Calculated properties

compound; space group; method; isotropic shear modulus [GPa]; isotropic Young's modulus [GPa]; isotropic Poisson's ratio; elastic constant C11 [GPa]; elastic constant C12 [GPa]; elastic constant C13 [GPa]; experimental value
sphalerite (SZn); -; PBE0; 35.1; 91.2; 0.300; 104; 61.6; 61.6; shear modulus = 33 GPa (cubic, polycrystal, 293 K), Young's modulus = 74 GPa (polycrystal, CVD, treated at high temperature and pressure), Poisson's ratio = 0.28 (Cleartran), C11 = 104.6 GPa (single crystal, 300 K), C12 = 63 GPa (zincblende, 298 K)
spinel Fe2O4Zn; Fd-3m; r2SCAN; 70.7; 188; 0.329; 249; 150; 150; shear modulus = 62.5 GPa (single crystal, Hill average of ultrasonic elastic constants of Watanabe et al.), C11 = 250.5 GPa (ultrasonic phase comparison), C12 = 148.4 GPa (ultrasonic phase comparison)
Ti3SiC2; P63/mmc; r2SCAN0; 165; 394; 0.191; 423; 107; 108; shear modulus = 144 GPa (polycrystal, 298 K, resonant ultrasound spectroscopy), Young's modulus = 343 GPa (300 K, resonant ultrasound spectroscopy), Poisson's ratio = 0.2 (298 K)
hexagonal CCr2Ga; P63/mmc; r2SCAN+D3; 98.0; 241; 0.229; 269; 96.6; 77.7; -
orthorhombic BaF4Zn; Cmc21; vdW-DF2; 22.8; 60.2; 0.317; 116; 42.3; 59.2; -
cubic N2O6Sr; Pa-3; revPBE+D3; 11.0; 29.4; 0.333; 38.6; 24.9; 24.9; shear modulus = 11.5 GPa (293 K, Hill average of single-crystal elastic constants), Young's modulus = 36 GPa (298 K, Hill average of single-crystal elastic constants), Poisson's ratio = 0.302 (298 K, Hill average of single-crystal elastic constants), C11 = 42.55 GPa (293 K, ultrasonic), C12 = 29.46 GPa (298 K)
NiTi austenite; -; OFR2; 34.4; 96.9; 0.409; 204; 164; 164; "Young's modulus = 83 GPa (austenite, approximate value), Poisson's ratio = 0.33 (austenite, typical value for wire), C11 = 180 GPa (B2), C12 = 150 GPa (B2); NiTi (phase not stated): shear modulus = 27 GPa (parent (austenite) phase)"
TlSe-type InSe2Tl; -; r2SCAN+rVV10; 16.4; 42.0; 0.281; 49.9; 18.8; 18.2; C11 = 42.11 GPa (single crystal, ultrasonic pulse-echo overlap), C12 = 12.59 GPa (single crystal, ultrasonic pulse-echo overlap), C13 = 8.93 GPa (single crystal, ultrasonic pulse-echo overlap)
cubic O3Y2; Ia-3; RPBE; 60.7; 157; 0.296; 199; 93.1; 93.1; shear modulus = 67 GPa, Young's modulus = 173 GPa (cubic), Poisson's ratio = 0.295 (293 K), C11 = 233 GPa (cubic, single crystal, 298 K), C12 = 101 GPa (cubic, single crystal, 298 K)
α-BeH2; Ibam; PBE+D3; 29.2; 65.6; 0.124; 59.1; 2.4; 3.0; -
rock-salt HfC; Fm-3m; HSEsol; 209; 493; 0.181; 560; 106; 106; shear modulus = 179 GPa (ceramic, 298 K, self-bonded sintered compact), Young's modulus = 400 GPa (293 K), Poisson's ratio = 0.17 (298 K, approximate value), C11 = 500 GPa (B1 NaCl, 298 K), C12 = 114 GPa (B1 NaCl, 298 K)
AgBiCl6Cs2 double perovskite; Fm-3m; revPBE+D3; 9.13; 24.3; 0.332; 38.7; 16.9; 16.9; C11 = 42.8 GPa (single crystal, 293 K, Brillouin light scattering), C12 = 21.2 GPa (single crystal, 293 K, Brillouin light scattering)
wurtzite CdS; P63mc; rev-vdW-DF2; 15.7; 43.1; 0.374; 78.9; 49.1; 41.8; shear modulus = 15 GPa (hexagonal, polycrystal, 293 K), Young's modulus = 41 GPa (polycrystal, 298 K), Poisson's ratio = 0.364 (isotropic average of measured elastic constants), C11 = 84.3 GPa (wurtzite), C12 = 50.4 GPa (wurtzite), C13 = 51 GPa
rutile F2Ni; P42/mnm; PBE0; 46.6; 124; 0.327; 145; 106; 89.5; shear modulus = 45.9 GPa (rutile, 300 K, Hill average from single-crystal elastic constants, ultrasonic pulse), Poisson's ratio = 0.331 (rutile, 300 K, Hill average from single-crystal elastic constants, ultrasonic pulse), C11 = 145 GPa (300 K, ultrasonic pulse superposition), C12 = 110.4 GPa (300 K, ultrasonic pulse superposition), C13 = 90.9 GPa (300 K, ultrasonic pulse superposition)
MgAl2O4 spinel; Fd-3m; r2SCAN; 107; 272; 0.274; 283; 159; 159; shear modulus = 104 GPa (spinel, ceramic, hot-pressed, theoretically dense), Young's modulus = 275 GPa (spinel, ceramic, 298 K, grain size 50-200 um), Poisson's ratio = 0.26 (spinel, ceramic, Raytran spinel), C11 = 282.9 GPa (spinel, single crystal, 298 K, adiabatic, synthetic crystal, ultrasonic pulse-echo-overlap), C12 = 153.72 GPa (spinel, single crystal, 298 K)
tetragonal Be12Ti; I4/mmm; rVV10; 139; 308; 0.107; 366; -0.2; 33.4; shear modulus = 128 GPa (D2b), Young's modulus = 294.9 GPa (polycrystal, nanoindentation), Poisson's ratio = 0.099 (D2b)